{"formula": "orthorhombic Na3BaCa2P2Sb", "sg": "Amm2, no. 38", "xc": "r²SCAN+D4", "V/N [Å3/atom]": 26.3}
{"formula": "orthorhombic Sn2Pb2SSe2Te", "sg": "Pmm2, no. 25", "xc": "optB86b-vdW", "V/N [Å3/atom]": 29.3}
{"formula": "orthorhombic W4NbC5", "sg": "Amm2, no. 38", "xc": "vdW-DF2", "V/N [Å3/atom]": 11.4}
{"formula": "Mg2Ni4AsP3", "sg": "Amm2", "xc": "DFT (r2SCAN)", "V/N [Å3/atom]": 13.7}
{"formula": "triclinic Be2Ge2PBi2As", "sg": "P1, no. 1", "xc": "DFT (r2SCAN)", "V/N [Å3/atom]": 22.9}
{"formula": "LiC2HO2", "sg": "P-1", "case": "+1.5% uniaxial strain along [100]", "experimental value": "unstrained LiC2HO2 (P-1): volume = 9.79 Å³/atom (120 K, diffraction)", "xc": "PET-MAD-S 1.6 (machine-learned potential)", "V/N [Å3/atom]": 9.9}
{"formula": "hexagonal Sc3ZnGa3Ge2", "sg": "P-62m, no. 189", "xc": "AM05", "V/N [Å3/atom]": 17.2}
{"formula": "B2 NiMn", "case": "+0.8% uniaxial strain along [110]", "experimental value": "unstrained NiMn (Pm-3m): volume = 13.23 Å³/atom (diffraction)", "xc": "HSEsol", "V/N [Å3/atom]": 12.5}
{"formula": "tetragonal Zr3ScAg4", "sg": "I4mm, no. 107", "xc": "r²SCAN+SOC", "V/N [Å3/atom]": 20.0}
{"formula": "r-BN", "sg": "R3m", "case": "at 1.5 GPa", "experimental value": "BN (F-43m) at ambient pressure: volume = 5.91 Å³/atom (diffraction)", "xc": "rev-vdW-DF2", "V/N [Å3/atom]": 8.6}
{"formula": "tetragonal Ti4TaAg3Al2", "sg": "P4mm, no. 99", "xc": "DFT (PBEsol)", "V/N [Å3/atom]": 16.2}
{"formula": "chalcopyrite-type zinc tin antimonide", "xc": "DFT (PBEsol)", "V/N [Å3/atom]": 31.0}
{"formula": "cubic Be3ZnTe4", "sg": "P-43m, no. 215", "xc": "PET-OMAD-S+D3(BJ) (machine-learned potential)", "V/N [Å3/atom]": 22.7}
{"formula": "rhombohedral Ga2Al3PAs4", "sg": "R3m, no. 160", "xc": "DFT (PBEsol)", "V/N [Å3/atom]": 22.3}
{"formula": "Mg4Sn3GeSb8", "sg": "P1", "xc": "DFT (r2SCAN)", "V/N [Å3/atom]": 34.0}
{"formula": "orthorhombic CdZn2STe2", "sg": "C222, no. 21", "xc": "DFT (PBEsol)", "V/N [Å3/atom]": 23.9}
{"formula": "tetragonal AlB3N4", "sg": "P-4m2, no. 115", "xc": "hybrid DFT (HSE06)", "V/N [Å3/atom]": 6.8}
{"formula": "rhombohedral Mg2HgZn2Se5", "sg": "R3m, no. 160", "case": "+3% uniaxial strain along [11-20]", "xc": "DFT (r2SCAN)", "V/N [Å3/atom]": 25.7}
{"formula": "In2CuGa3O6", "sg": "C2/m", "case": "-1.5% biaxial strain in the (001) plane", "xc": "hybrid DFT (HSE06)", "V/N [Å3/atom]": 11.9}
{"formula": "tetragonal LaCuNiGe2", "sg": "I-4m2, no. 119", "xc": "r²SCAN+rVV10", "V/N [Å3/atom]": 17.5}
{"formula": "Hf2WPd", "sg": "P4/mmm", "case": "+4.5% uniaxial strain along [110]", "xc": "hybrid DFT (HSE06)", "V/N [Å3/atom]": 18.6}
{"formula": "orthorhombic tin monosulfide", "sg": "Pnma, no. 62", "case": "-1.2% uniaxial strain along [001]", "experimental value": "unstrained SnS (Pnma): volume = 24.31 Å³/atom (diffraction)", "xc": "DFT (PBEsol)", "V/N [Å3/atom]": 23.3}
{"formula": "monoclinic LaBiInS4Cl", "sg": "Cm, no. 8", "xc": "WC", "V/N [Å3/atom]": 23.2}
{"formula": "Ti3W2Al", "sg": "P4/mmm", "xc": "DFT (r2SCAN)", "V/N [Å3/atom]": 16.1}
{"formula": "tetragonal ScInAl2N4", "sg": "P-4m2, no. 115", "case": "+1.6% biaxial strain in the (001) plane", "xc": "vdW-DF-cx", "V/N [Å3/atom]": 12.9}
{"formula": "hexagonal Tl2Ag2SeTe", "sg": "P-6m2, no. 187", "xc": "HISS", "V/N [Å3/atom]": 28.7}
{"formula": "triclinic SnSiSe4", "sg": "P-1, no. 2", "xc": "PET-OMat-S+D3(BJ) (machine-learned potential)", "V/N [Å3/atom]": 23.7}
{"formula": "BaHfP2O8", "sg": "C2/m", "case": "+0.75% uniaxial strain along [001]", "xc": "DFT (r2SCAN)", "V/N [Å3/atom]": 15.0}
{"formula": "PbGe3", "sg": "R-3m", "xc": "DFT (LDA)", "V/N [Å3/atom]": 25.5}
{"formula": "trigonal AlBP2", "sg": "P3m1, no. 156", "case": "+1.5% uniaxial strain along [1-100]", "xc": "PET-OMAD-S (machine-learned potential)", "V/N [Å3/atom]": 15.8}
{"formula": "K4H2SeSI2", "sg": "Pm", "xc": "r²SCAN+D3(BJ)-ATM", "V/N [Å3/atom]": 31.6}
{"formula": "tetragonal silicon disulfide", "case": "+1.6% biaxial strain in the (110) plane", "experimental value": "unstrained SiS2 (I-42d): volume = 21.34 Å³/atom (diffraction)", "xc": "PET-OMAD-S+D3(BJ) (machine-learned potential)", "V/N [Å3/atom]": 20.6}